First-principles data

At the r2SCANh level, β-NaFeO2-type LiInSe2 shows a calculated energy band gap of 2.7 eV. In experiments on it, the band gap is 2.86 eV.
At the PBE0 level, Ti3GeO8 (P2/m, no. 10) shows a calculated energy band gap of 4.0 eV.
At the phonons at Γ and the response to a field (r2SCAN) level, Ba2ZnN2 (I4/mmm, no. 139) shows an AMSET input static dielectric constant ε0 of 28.6 and an effective polar optical phonon energy of 36 meV.
At the DFT (r2SCAN) level, Sc5Ga2O2 (Imma, no. 74) shows a r2SCAN London penetration depth λL in the clean limit, including any SOC correction of 124 nm, a ξ0 (clean limit, r2SCAN + any SOC correction) of 1238 nm, an electron–phonon coupling constant times mean square phonon energy of 205 meV² and an ω_log (r2SCAN, with any SOC correction) of 14.5 meV.
According to DFT (r2SCAN), Sc3Pd4 (R-3, no. 148) has a net spin moment of 0.0 μ_B/atom.
According to r2SCAN+U, the (311) surface of Ni2SiO4 (Fd-3m) has a γ_surf of 2.0 J m-2.
According to r2SCAN, at 300 K with vibrations, ordered Sn0.75Si0.25O2 (Immm, no. 71) has an equilibrium volume at 300 K (r2SCAN + phonons) of 11.07 Å^3/atom.
At the r2SCAN+rVV10 level, Ba2HgI6 (P21/c, no. 14) shows an enthalpy of formation of -1.5 eV/atom.
At the hybrid DFT (HSE06) level, defect chalcopyrite ZnIn2Te4 shows a calculated energy band gap of 1.7 eV. Experiment gives it a band gap of 1.4 eV (roughly, a direct gap, at an unstated temperature, by optical absorption).
According to r2SCAN+rVV10, AgZnInSe3 (I-42d, no. 122) has a bulk modulus B0 of 59 GPa.
According to hybrid DFT (HSE06), Sr3Al2N4 (Pnna) (temperature: 300) has a HSE06 κph(300 K) along the crystallographic c axis from the Peierls–Boltzmann equation of 2.54 W/m·K.
At the r2SCAN, with independent particles level, NaNi4H7 (I4/mmm, no. 139) shows a film extinction coefficient at 248 nm of 0.62 and a film refractive index at 248 nm of 1.71.
According to Boltzmann equation in r2SCAN+U, rhombohedral CuFeO2 (remark: without scattering by spins) has a r2SCAN+U Boltzmann-transport phonon thermal conductivity anisotropy factor (highest/lowest direction) at T = 300 K of 1.92, a smallest principal value of the lattice thermal conductivity tensor at 300 K from the Boltzmann transport equation with r²SCAN+U of 17.15 W/m·K, an average lattice thermal conductivity at 300 K from the Boltzmann transport equation with r2SCAN+U of 22.39 W/m·K and an average κ_lat (r2SCAN+U, 300 K, grain size 20 nm) of 6.82 W/m·K. Experiment gives CuFeO2 (R-3m) a thermal conductivity of 6 W/(m K) (304 K).
According to r2SCAN+rVV10, a (110) slab of La3ZnO (Pm-3m, no. 221) has a γ_surf of 1.1 J m-2.
At the hybrid DFT (HSE06) level, chalcopyrite CuGaS2 shows an enthalpy of formation of -0.7 eV/atom.
At the r2SCAN+rVV10 level, a (100) slab of antiperovskite Mg3SbN shows a γ_surf of 1.2 J m-2.
At the Boltzmann equation in r2SCAN level, rock-salt MgS (Fm-3m) shows a coherence fraction κC/(κP + κC) at 300 K from r2SCAN BTE calculations of 1.19 %, a highest-to-lowest directional ratio of lattice thermal conductivity κl at 300 K obtained by solving the BTE with r2SCAN force constants of 1.00, a 300 K lattice thermal conductivity (LTC) in the lowest-κ direction from r2SCAN Boltzmann transport calculations of 17.02 W/m·K, a mean phonon Γ/ω at 300 K (r2SCAN BTE) of 1.33 % and an avg. lattice thermal conductivity (LTC) at 300 K with the r2SCAN meta-GGA of 17.0 W/m·K.
According to harmonic phonons (r2SCAN+U, with PBEsol+U's Born charges), LiV(HAsO4)(AsO4) (Pc) (element: O) has a lowest optical phonon frequency at Γ from r2SCAN+U (negative if imaginary) of 70 1/cm, a r2SCAN+U wavenumber of the highest optical mode at Γ excluding the non-analytical term of 2575 1/cm, a r2SCAN+U frequency of the lowest cell-doubling zone-boundary phonon (imaginary modes listed as negative) of 41 1/cm, a largest imaginary phonon frequency (r2SCAN+U, reported as negative, 0 if none) of 0 1/cm, a maximum phonon frequency ω_max calculated with r²SCAN+U of 2665 1/cm and an average vibrational frequency from r2SCAN with a Hubbard U correction of 502 1/cm.
According to G₀W₀@r2SCAN, Hf4ZrN4 (I4/m) has a G0W0 quasiparticle lifetime of electrons 2 eV above the Fermi level of 7.2 fs, an electron inelastic mean free path λ at 2 eV in the G0W0 approximation of 4.0 nm, an electron inelastic mean free path λ at 5 eV in the G0W0 approximation of 0.6 nm, an inelastic lifetime τ of 2 eV holes in the G0W0 approximation of 5.4 fs and a G0W0 hole inelastic mean free path at 2 eV of 2.54 nm.
At the DFT (r2SCAN) level, Cu2ZnSiSeS3 (P1, no. 1) shows a net spin moment of 0.0 μ_B/atom.
According to DFT (r2SCAN), the (001) surface of La3RhSn (Pnma) has a work function of 2.5 eV.
According to Slack's formula on r2SCAN's elastic constants, Sc6MoO12 (R-3) has a phonon thermal conductivity at T = 300 K (Slack model) of 7.3 W/m·K.
At the r2SCAN with independent particles and HSE06's gap level, K2ZnO2 (Ibam, no. 72) (gap: HSE06, wavelength: 589, thickness: 500) shows a spread in the absorption edge across light polarizations of 0.27 eV, an α at λ = 589 nm of 0.00 per μm, a maximum theoretical power conversion efficiency (PCE) of a solar absorber layer 500 nm thick of 0.3 %, a high-frequency dielectric constant ε∞ in the independent-particle approximation of 2.99 and an Abbe number (νd) of 27.0.
At the DFT (r2SCAN) level, Mo2As3 (C2/m, no. 12) shows a bulk modulus B0 of 124 GPa.